Computed values

w-BN / HSE06@PBE / theoretical minimum direct band gap: 9.992 eV; vs expt.: BN (hexagonal layered, P63/mmc): smallest direct gap 6.36 eV (film, 300 K, photocurrent excitation spectroscopy)
RbAgO [I4/mmm], -1.5% biaxial strain in the (001) plane / r²SCAN / a: 9.886 Å / lattice constant c: 5.853 Å / crystallographic density D<sub>x</sub>: 4.862 g/cc / mean nearest-neighbour (NN) spacing: 2.289 Å / shortest O–neighbor distance in the first coordination shell: 2.044 Å / longest O–neighbour distance in the first coordination sphere: 2.044 Å; vs expt.: unstrained RbAgO (I4/mmm): a = 10.025, c = 5.67 Å
WMoIrAg [Pmm2] / GGA-PBEsol / DOS within ~0.2 eV of E<sub>F</sub>: 0.685 states/eV per atom / average v<sub>F</sub>: 3.923 10⁵ m/s / direction-averaged ω<sub>p</sub>: 4.751 eV / ⟨ρλ⟩ (orientational average): 9.820 10⁻¹⁶ Ω m²
WN [P6<sub>3</sub>mc] / r²SCAN / V/N: 11.7 Å3/atom; vs expt.: WN (P-6m2): volume 10.23 Å³/atom (diffraction)
Ti<sub>2</sub>Te<sub>3</sub>S, isolated sheet / GGA-PBEsol / mean nearest-neighbour (NN) spacing: 2.572 Å / thickness between the outermost atoms: 3.802 Å / a: 3.385 Å / unit-cell edge length b: 6.261 Å / average Ti-site bond length (6 nearest neighbors): 2.682 Å
VSiC<sub>2</sub> [P6<sub>3</sub>mc], keeping the ZrSiC<sub>2</sub> lattice / GGA-PBEsol / total magnetic moment per atom: 0.24 μ_B/atom
MoRh5 [Cm] / LDA / DOS within ~0.2 eV of E<sub>F</sub>: 1.068 states/eV per atom
V<sub>2</sub>WTiO<sub>8</sub> [Pm] / LDA / DOS within ~0.4 eV of E<sub>F</sub>: 0.453 states/eV per atom / spin polarisation near the Fermi level: 45.82 % / largest atomic spin magnetic moment: 1.355 Bohr magnetons
GaIn<sub>3</sub>O<sub>6</sub> [Pm] / GGA-PBEsol (remark: doubtful) / m<sub>h</sub>* (harmonic average over directions): 1.936 m0
PtNiGe<sub>2</sub> [Pmc2<sub>1</sub>] / GGA-PBE / a: 3.608 Å / unit-cell edge length b: 6.077 Å / lattice constant c: 5.584 Å / crystallographic density D<sub>x</sub>: 10.82 g/cc / mean nearest-neighbour (NN) spacing: 2.426 Å / shortest Pt–neighbor distance in the first coordination shell: 2.469 Å
MgZn [Pmma] / BLYP / DOS within ~0.2 eV of E<sub>F</sub>: 0.296 states/eV per atom / average v<sub>F</sub>: 9.739 10⁵ m/s
InAlAsSb [R3m] / GGA-PBE / formation energy from the elements: -0.17 eV/atom
CdSn<sub>2</sub>Zn<sub>3</sub>O<sub>6</sub> [Pmm2] / PBE+D3(BJ) / formation energy from the elements: -1.10 eV/atom
KCrSe<sub>2</sub> [R3m] / GGA-PBEsol / largest atomic spin magnetic moment: 2.983 Bohr magnetons
CuP2 [P21/c], +2.25% shear strain between [010] and [001] / GGA-PBE (remark: doubtful) / conduction-band effective mass: 0.38 m0
SbP<sub>4</sub>TaO<sub>10</sub> [Pc] / HSE06@PBE / theoretical minimum direct band gap: 2.857 eV